Simulation summary

DFT-PBEsol predicts that 21R-SiC has a volume of 10.3 Å³/atom. In experiments on SiC (P3m1), the volume is 10.35 Å³/atom (diffraction).
DFT-PBE predicts that In5P3As2 (space group I-4m2) (-1% [100] uniaxial strain) has a volume of 27.6 Å³/atom.
MACE-MPA-0 (machine-learned potential) gives Pd3Ni5Si8 (space group Pm) ((010) plane strained biaxially by +1.5%) a volume of 13.2 Å³/atom.
PET-MAD-S 1.6 (machine-learned potential) gives Ti3Mo5 (space group C2/m) a volume of 15.9 Å³/atom.
TPSS gives Na (space group Im-3m) a volume of 37.9 Å³/atom. When it is measured, the volume is 37.71 Å³/atom (5 K, diffraction).
DFT-PBE predicts that HfTa3O8 (space group R-3) (at 3 GPa) has a volume of 10.8 Å³/atom.
DFT-PBEsol gives Co2PtNiSi4 (space group Pm) (-1% biaxial strain in the (001) plane) a volume of 12.3 Å³/atom.
DFT-r2SCAN gives Pt2Sn (space group P63/mmc) (at 20 GPa) a volume of 15.8 Å³/atom.
DFT-PBEsol gives CdZn3Te4 (space group Cm) a volume of 29.4 Å³/atom.
rigid-ion Morse (force field) gives BaTiO3 (space group Amm2) ((001) plane strained biaxially by -1.6%) (remark: doubtful) a volume of 12.5 Å³/atom. As measured, unstrained BaTiO3 (Amm2) has a volume of 12.87 Å³/atom (diffraction).
DFT (LDA) predicts that AlPO4 (space group Pnma) has a volume of 9.6 Å³/atom. Experimentally, AlPO4 (P3121) has a volume of 12.89 Å³/atom (diffraction).
PET-MAD-S 1.6 (machine-learned potential) predicts that TaSi3C4 (space group P3m1) (-0.8% [0001] uniaxial strain) has a volume of 11.2 Å³/atom.
DFT-PBE gives BaCaTi2O6 (space group Pmm2) a volume of 13.1 Å³/atom.
DFT-PBE predicts that La2Sb (space group I4/mmm) has a volume of 33.6 Å³/atom. As measured, it has a volume of 32.32 Å³/atom (diffraction).
PET-OMAD-S (machine-learned potential) gives HfZrMo4N6 (space group P312) (-1% biaxial strain in the (0001) plane) a volume of 10.3 Å³/atom.
SevenNet-l3i5+D3(BJ) (machine-learned potential) predicts that SnSSe (space group P2/m) (+2% [001] uniaxial strain) has a volume of 24.7 Å³/atom.
DFT-r2SCAN gives Hf6TaNbC8 (space group C2/m) ((001) plane strained biaxially by -3%) a volume of 11.6 Å³/atom.
PET-OMat-S (machine-learned potential) predicts that Pt3LiPd (space group Cm) has a volume of 14.9 Å³/atom.
rigid-ion Morse (force field) predicts that Ge3SiO8 (space group C2/m) has a volume of 9.1 Å³/atom.
PBE+D4 gives KLiTe2 (space group P6_3/mmc) a volume of 33.6 Å³/atom.
DFT-PBEsol gives Pb2FeNbO6 (space group Pmm2) (ferromagnetic configuration) a volume of 12.4 Å³/atom.
DFT-PBE predicts that Ru4RhCoAl6 (space group P4mm) ((001) plane strained biaxially by +1.5%) has a volume of 13.6 Å³/atom.
PET-OMat-S (machine-learned potential) gives TaInAs (space group C2) a volume of 19.6 Å³/atom.
DFT-PBEsol predicts that CdIn2Se4 (space group I-42m) (-2.4% biaxial strain in the (001) plane) has a volume of 27.4 Å³/atom.